MgInTe2I in P2/m by DFT-PBE -> volume 34.2 Å^3/atom
cubic perovskite CsMnF3 by DFT (r2SCAN) (remark: not the ground state) -> volume 16.2 Å^3/atom
orthorhombic TiNiSi by PET-MAD-S 1.6 (machine-learned potential) -> volume 13.0 Å^3/atom; vs observed: volume 13.19 Å³/atom (diffraction)
CoCuSn2 in P-6m2 by PET-MAD-S 1.6 (machine-learned potential) -> volume 17.6 Å^3/atom
monoclinic Fe3CoPt8 in P2/m by DFT (LDA) (remark: not the ground state) -> volume 13.7 Å^3/atom
α-WB, -3% uniaxial strain along [001] by DFT (r2SCAN) -> volume 10.2 Å^3/atom; vs observed: unstrained WB (I41/amd): volume 10.27 Å³/atom (diffraction)
orthorhombic YSc2In2N5 in Immm, -2% biaxial strain in the (100) plane by MACE-MPA-0 (machine-learned potential) -> volume 12.5 Å^3/atom
tetragonal Li4BaSe2I2 in P4/mmm by MACE-MPA-0 (machine-learned potential) -> volume 30.8 Å^3/atom
CuAu-type InGaAs2, -1.5% uniaxial strain along [110] by AM05 -> volume 25.4 Å^3/atom
monoclinic WGeSi in Cm by DFT (r2SCAN) -> volume 14.2 Å^3/atom
B1 ScSb by PW91 -> volume 25.4 Å^3/atom; vs observed: volume 25.05 Å³/atom (diffraction)
Fe2Co2PtNi in Amm2, -1% biaxial strain in the (001) plane by MACE-MPA-0 (machine-learned potential) -> volume 12.2 Å^3/atom